Simulation summary

Task: estimate the DFT-PBEsol result for a (110) surface slab of indium nitride (InN) (roughly 11 angstroms thick).
Answer: EA 4.9 eV

Task: estimate the DFT-PBE result for the (11$\bar{2}$0) facet of cesium oxide (Cs$_{2}$O) (R$\bar{3}$m) (film thickness 10.6 Å).
Answer: EA 1.6 eV
Experimentally, Cs2O (R-3m) has an electron affinity of 0.6 eV (n-type).

Q: What does DFT (LDA) give for a freestanding sheet of ordered InTe$_{0.25}$Se$_{0.25}$S$_{0.5}$ (Cm) (2-layer stack) (remark: doubtful)?
A: The EA is 4.5 eV.

Task: estimate the DFT-PBEsol result for the (11$\bar{2}$0) facet of ordered Mg$_{0.5}$Cd$_{0.5}$S$_{0.5}$Se$_{0.5}$ (P3m1) (film thickness 6.3 Å).
Answer: EA 3.7 eV

Task: estimate the r2SCAN+rVV10 result for the (10$\bar{1}$0) facet of Hg$_{3}$Zn$_{2}$CdS$_{3}$Se$_{3}$ (P31m) (film thickness 12.4 Å).
Answer: EA 4.6 eV

Q: What does DFT-r2SCAN give for the (100) facet of thorium oxyselenide (ThOSe) (P4/nmm) (film thickness 4.0 Å)?
A: The EA is 3.1 eV.

Q: What does HSE06@PBE give for a freestanding sheet of Al$_{2}$In$_{4}$Te$_{3}$Se$_{3}$ (remark: doubtful)?
A: The EA is 3.7 eV.

Q: What does DFT-HSE06 give for the (101) facet of rutile (titanium dioxide) (film thickness 10.0 Å)?
A: The EA is 4.1 eV.
Experiment gives TiO2 (rutile, P42/mnm) an electron affinity of 3.9 eV (approximate).

Task: estimate the MS2 result for the (11$\bar{2}$0) facet of PbZnSSe (P3m1) (film thickness 7.9 Å) (remark: doubtful: the cells may differ in a second way, such as a distortion that only some of them made, so their differences needn't come from the stated change).
Answer: EA 3.8 eV

Task: estimate the DFT-r2SCAN result for the (11$\bar{2}$0) facet of ilmenite-type magnesium titanate (film thickness 7.6 Å).
Answer: EA 4.0 eV

Q: What does LAK give for a freestanding sheet of BiSbTe$_{3}$?
A: The EA is 4.1 eV.

Q: What does revPBE give for the (11-20) surface of B2NP (R3m) (5.8 Å film)?
A: The EA is 4.1 eV.

Task: estimate the optB86b-vdW result for a freestanding sheet of ordered In$_{0.5}$Ga$_{0.5}$S$_{0.5}$Se$_{0.5}$ (R3m) (3-layer stack) (remark: doubtful).
Answer: EA 4.3 eV

Task: estimate the DFT-HSE06 result for the (0001) facet of hexagonal germanium dioxide (film thickness 5.7 Å).
Answer: EA 5.8 eV

Task: estimate the DFT-PBEsol result for a freestanding sheet of ordered SnS$_{0.5}$Te$_{0.25}$Se$_{0.25}$.
Answer: EA 3.6 eV

Q: What does DFT-PBEsol give for the (100) surface of InBiGaAlSb4 (I-4) (15.9 Å film) (remark: doubtful: the cell's symmetry or starting geometry may have kept it from a lower structure)?
A: The EA is 4.5 eV.

Q: What does rev-vdW-DF2 give for a freestanding sheet of ordered WS$_{0.5}$Se$_{1.5}$ (P2/m) (1 ML) (remark: doubtful)?
A: The EA is 3.5 eV.

Q: What does PBE+D3(BJ) give for the (010) facet of silver copper sulfide (AgCuS) (Cmcm) (film thickness 3.4 Å)?
A: The EA is 3.9 eV.

Task: estimate the r2SCAN+rVV10 result for the (11$\bar{2}$0) facet of ordered ZnS$_{0.25}$Se$_{0.5}$Te$_{0.25}$ (P3m1) (film thickness 4.1 Å).
Answer: EA 3.0 eV

Q: What does HSE06@PBE give for the (100) facet of ordered Si$_{0.5}$Ge$_{0.5}$ (Pmma) (hydrogen-terminated film, 5.9 Å thick)?
A: The EA is 2.9 eV.

Q: What does DFT-PBE give for the (110) facet of gallium phosphide (GaP) (film thickness 11.7 Å)?
A: The EA is 4.1 eV.
As measured, it has an electron affinity of 3.74 eV ((110) face, photoemission ionisation energy less the band gap).

Q: What does DFT-PBEsol give for the (010) facet of ordered Na$_{0.5}$Li$_{0.5}$S (C2/m) (film thickness 11.4 Å)?
A: The EA is 3.7 eV.

Q: What does vdW-DF-cx give for the (010) facet of titanium orthosilicate (TiSiO$_{4}$) (Cmmm) (film thickness 9.4 Å)?
A: The EA is 6.7 eV.

Task: estimate the rev-vdW-DF2 result for a freestanding sheet of α-Pb$_{3}$SO$_{6}$ (2-layer stack).
Answer: EA 3.8 eV